With LDA+U, we obtain for HfSn2SiO8 (C2/m) a computed band gap of 2.40 eV.
With CHGNet 0.3.0 (machine-learned potential), we obtain for Ruddlesden-Popper distrontium stannate (I4/mmm) (+1% equibiaxial strain in (001)) an energy relative to the unstrained cell of 1.514 meV/atom and a mean in-plane stress, positive in tension of 1.507 GPa.
Calculations on TaMo7 (C2/m) with rev-vdW-DF2 yield a computed band gap of 0.00 eV.
Calculations on CoNi2Ag3 (Cm) (keeping the CoNi2Cu3 lattice) with GGA-PBEsol yield a net magnetic moment of 0.32 μB/atom.
Calculations on ZrTi2O6 (C222) with rigid-ion Morse (force field) yield a volume of 21.8 Å³/atom.
With GGA-PBE, we obtain for LuInGa2O6 (P-3m1) (keeping the ScInGa2O6 lattice) a mean electron effective mass of 0.26 m_e.
Calculations on K3ScF2Cl4 (I4/mmm) with PBE0 yield a computed smallest direct gap of 6.313 eV.
Calculations on VSn2S3Se3 (P3m1) (-3.6% uniaxial strain along [1-100], other dimensions held) with DFT-LDA yield a density of states within about 0.2 eV of the Fermi level of 0.253 states/eV per atom, a spin polarisation near the Fermi level of 50.34 % and a largest spin moment on one atom of 1.029 μB.
Calculations on Bi2Mn4O11 (C2/m) with PBE+U yield a lattice constant a of 14.15 Å, a lattice constant b of 3.756 Å, a lattice constant c of 10.02 Å and a β of the conventional cell of 132.7 °.
With GGA-PBEsol, we obtain for ordered ThSbTe0.5Se0.5 (P2_1/m) (at 3 GPa) a computed band gap of 0.00 eV.
Calculations on an atomically thin sheet of GeBiSbTe4 (biaxial in-plane strain ε = +3%) with GGA-PBEsol yield an energy relative to the unstrained cell of 12.68 meV/atom and a mean in-plane stress, positive in tension of 2.947 N/m.
Calculations on SiGe (P-3m1) with GFN1-xTB (tight binding) yield a volume of 23.0 Å³/atom.
Calculations on ZnLaScO4 (I4mm) with CHGNet 0.3.0 (machine-learned potential) (remark: without LO-TO splitting) yield a highest zone-center phonon frequency of 732 cm-1.
With r²SCAN, we obtain for WReO6 (P4/mmm) (remark: doubtful: it includes the strain energy of another functional's geometry) a formation energy of -1.94 eV/atom.
Calculations on ordered NiGe0.25Si0.75 (Pm) (uniaxial [100] strain of +1%) with DFT-LDA yield a density of states within about 0.2 eV of the Fermi level of 0.269 states/eV per atom, an energy relative to the unstrained cell of 0.608 meV/atom and a uniaxial stress, positive in tension of 1.897 GPa.
Calculations on Nd2Co4Ni3C3 (P6/mmm) with GGA-PBE yield a formation energy of 0.04 eV/atom.
With GGA-PBE, we obtain for sinoite (disilicon dinitride oxide) (uniaxial [100] strain of -1%) a mean electron effective mass of 0.46 m_e.
Calculations on Ti3CrN4 (Pm-3m) with r²SCAN yield a net magnetic moment of 0.32 μB/atom.
Calculations on Pb6SeTe5 (P-3m1) (uniaxial [11-20] strain of +1%) with r²SCAN yield a lattice constant a of 4.583 Å, a lattice constant c of 22.35 Å, a density of 7.956 g/cm³, a mean distance to the nearest neighbour of 3.224 Å, a shortest distance from Se to its first shell of neighbours of 3.123 Å and a longest distance from Se to its first shell of neighbours of 3.140 Å.
With DFT-LDA, we obtain for In2GaP3 (Cm) (ordered P1 structure) an energy relative to the Imm2 order of 8.165 meV/atom.
Calculations on caesium hexafluoroarsenate (R-3) with GGA-PBE yield a density of 3.537 g/cm³, a mean distance to the nearest neighbour of 1.959 Å, a lattice constant a of 8.024 Å, a lattice constant c of 8.130 Å and a mean distance from the Cs site to its 12 nearest neighbours of 3.288 Å. In the lab, it shows a = 7.723 Å (single crystal, single-crystal X-ray diffraction).
With DFT-LDA, we obtain for titanium(III) nitride (Fm-3m) (keeping the ScN lattice) an elastic constant C44 of 147.7 GPa, a Poisson's ratio (Hill average) of 0.151, a longitudinal speed of sound in a polycrystal of 7.925 km/s, a transverse speed of sound in a polycrystal of 5.080 km/s and an elastic Debye temperature of 749.8 K. Experimentally, unstrained TiN (Fm-3m) has a longitudinal speed of sound of 9.4 km/s (Brillouin scattering) and a transverse speed of sound of 5.72 km/s (Brillouin scattering). Experimentally, unstrained TiN (cubic, Fm-3m) has a C44 of 170 GPa and a Poisson's ratio of 0.19. Experimentally, unstrained TiN (rock-salt (B1), Fm-3m) has a Debye temperature of 636 K.
With MACE-MPA-0 (machine-learned potential), we obtain for LaLuZr2O7 (Imma) a volume of 13.9 Å³/atom.
With GGA-PBEsol, we obtain for PdRuCo8 (P2/m) a density of states within about 0.2 eV of the Fermi level of 1.244 states/eV per atom, a spin polarisation near the Fermi level of -42.04 % and a largest spin moment on one atom of 1.775 μB.